DFT results

Compound; Space group; Case; Method; Remark; Result; measured
monoclinic cesium sodium indium iodide Cs2NaInI4; P2/m, monoclinic; (001)-plane biaxial strain: +2%; HSE06; -; calculated smallest direct gap 3.623 eV; -
tetragonal intermetallic MgYSn2; I4/mmm, tetragonal; -; PBEsol; -; volume 23.8 Å³/atom; -
trigonal hafnium tin oxide HfSnO; P3m1, trigonal; -; r²SCAN; -; "density of states within about 0.2 eV of the Fermi level 0.261 states/eV per atom; mean Fermi velocity 7.904 10⁵ m/s"; -
CsCl-type RhIn; -; -; r2SCAN+rVV10; -; volume 16.4 Å³/atom; volume = 16.32 Å³/atom (diffraction)
trigonal InAl3N2As2; P3m1, trigonal; -; PET-MAD-S 1.6 (machine-learned potential); without LO-TO splitting; top optical phonon 741 cm-1; -
GdAsO4; I41/amd; +1.12% shear strain between [110] and [001]; PET-OMat-S (machine-learned potential); -; lowest optical phonon at the zone centre (negative if imaginary) 84.93 cm⁻¹; -
hexagonal intermetallic MgAg2Zn3; P6/mmm, hexagonal; -; r²SCAN; -; lowest optical phonon at the zone centre (negative if imaginary) 18.04 cm⁻¹; -
monoclinic MgBiSbF8; Cm, monoclinic; -; LDA; doubtful: it includes the strain energy of another functional's geometry; energy of formation -2.87 eV/atom; -
trigonal francium zinc cadmium iodide Fr2ZnCdI6; P-3m1, trigonal; with the lattice vectors of Fr2MgZnI6; WC; -; calculated band gap 1.86 eV; -
tetragonal zirconium molybdenum nitride ZrMoN; P4/nmm, tetragonal; at a pressure of 16 GPa; MACE-MPA-0 (machine-learned potential); without LO-TO splitting; top optical phonon 615 cm-1; -
monoclinic indium aluminum antimonide In3Al2Sb5; Cm, monoclinic; -; HSE06; -; volume 32.6 Å³/atom; -
Sn2TeS3; R-3m; -; optPBE-vdW; -; volume 27.1 Å³/atom; -
rhombohedral barium chromium fluoride BaCrF6; R-3m, rhombohedral; (0001)-plane biaxial strain: -1%; r2SCAN+SOC; -; "largest spin moment on one atom 2.000 μB; largest orbital moment on one atom, in size 0.153 μB"; -
CdInGaSiO6; R3; -; WC; -; volume 10.8 Å³/atom; -
rhombohedral Sn5C2Si3; R3m, rhombohedral; -; PBEsol; -; "density 5.247 g/cm³; mean distance to the nearest neighbour 2.365 Å; lattice constant a 3.677 Å; lattice constant c 56.91 Å; mean distance from the C site to its 4 nearest neighbours 2.212 Å"; -
tetragonal tin lead selenide Sn4PbSe5; I4/m, tetragonal; at a pressure of 2 GPa; HSE06; -; volume 26.6 Å³/atom; -
Ti2MoC2Si; P-6m2; -; MS-B86bl; -; energy of formation -0.65 eV/atom; -
hexagonal intermetallic Re7Os; P-6m2, hexagonal; -; PET-OMAD-S (machine-learned potential); -; energy of formation -0.02 eV/atom; -
monoclinic actinium lutetium oxide Ac3LuO6; Cm, monoclinic; -; r²SCAN; -; "mean electronic relative permittivity 4.123; long-wavelength refractive index (mean over directions) 2.030"; -
SiPb; Iba2; -; HSE12s; -; density of states within about 0.2 eV of the Fermi level 0.223 states/eV per atom; -
monoclinic InGaAlVAs4; Pm, monoclinic; -; HSE06; -; calculated band gap 1.20 eV; -
SrPtAuZn; R3m; -; BEEF-vdW; -; volume 23.6 Å³/atom; -
trigonal CsKSeF6; P312, trigonal; -; PET-MAD-S 1.6+D3(BJ) (machine-learned potential); -; volume 22.1 Å³/atom; -
double perovskite LiLa2NbO6; -; -; r²SCAN; without LO-TO splitting; top optical phonon 717 cm-1; -
Y4Se3S; Pm-3m; -; LDA; -; bulk modulus 99 GPa; -
orthorhombic intermetallic YCoAl2; Cmcm, orthorhombic; -; PBEsol; without LO-TO splitting; top optical phonon 347 cm-1; -
tetragonal intermetallic TaAu; P4/nmm, tetragonal; -; PBEsol; -; volume 17.2 Å³/atom; -
monoclinic KInSiGeO6; C2, monoclinic; -; HSE06; -; mean electron mass 0.39 m_e; -
orthorhombic intermetallic RhPtZnSn; Pmmm, orthorhombic; -; PBEsol+DMFT; -; "largest lasting moment of a d shell in the paramagnet 0.046 μB; largest instantaneous moment of a d shell 1.103 μB; mass enhancement of the quasiparticles 1.050"; -
rhombohedral Al2PSb; R3m, rhombohedral; +0.75% uniaxial strain parallel to [0001]; MACE-MPA-0 (machine-learned potential); without LO-TO splitting; top optical phonon 412 cm-1; -
monoclinic bismuth indium selenide BiIn3Se6; Pm, monoclinic; -; r2SCAN+D3(BJ); -; lowest optical phonon at the zone centre (negative if imaginary) 27.97 cm⁻¹; -
MnPt4; I4/m; -; mBEEF; -; "density of states within about 0.4 eV of the Fermi level 0.988 states/eV per atom; spin polarisation near the Fermi level 4.71 %; largest spin moment on one atom 4.153 μB"; -